Within DFT-HSE06, YMn2B2 (space group I4/mmm, no. 139) is found to have a calculated band gap of 0.0 eV.

copper(II) aluminate spinel was studied in DFT-HSE06 (remark: doubtful: the run may have ended in a false, metastable or unconverged electronic or spin state), where its calculated band gap equals 0.0 eV.

Within DFT-HSE06, Ga6AlN2As5 (space group Cm) (on the lattice of Ga6AlN2P5) is found to have a calculated band gap of 1.1 eV.

LaYO3 (space group R3) was studied in M06-2X (remark: doubtful: a label or description may not fit the structure that was computed), where its calculated band gap equals 7.9 eV.

CsRbLi2Br4 (space group Imm2, no. 44) was studied in DFT (LDA), where its calculated band gap equals 3.9 eV.

Within DFT-HSE06, Cu8SnGe (space group P422, no. 89) (-0.5% uniaxial strain along [110]) is found to have a calculated band gap of 0.0 eV.

Within HISS, CdSnO3 (cadmium metastannate) (space group R-3, no. 148) (R-3 order with 62% unlike pairs) is found to have a calculated band gap of 1.8 eV. Experiment gives CdSnO3 (Pnma) a band gap of 3.0 eV (powder).

Within DFT-HSE06, SnZrMoSe6 (space group P3m1, no. 156) is found to have a calculated band gap of 0.0 eV.

Within HISS, Y3Mn2In3 (space group P-62m, no. 189) is found to have a calculated band gap of 0.0 eV.

Within DFT-HSE06, Mg2Hg3ZnS6 (space group P3m1, no. 156) (at 0.5 GPa) is found to have a calculated band gap of 1.5 eV.

Within DFT-HSE06, Cs3MnCl5 (space group I4/mcm, no. 140) is found to have a calculated band gap of 5.5 eV.

Within HISS, Cd8SeTe7 (space group Pmm2, no. 25) is found to have a calculated band gap of 1.8 eV.